## lithium gallate (space group No. 92)
MACE-MPA-0 (machine-learned potential) results
volume: 11.7 Å³ per atom
expt.: LiGaO2 (Pna21): volume 10.75 Å³/atom (diffraction)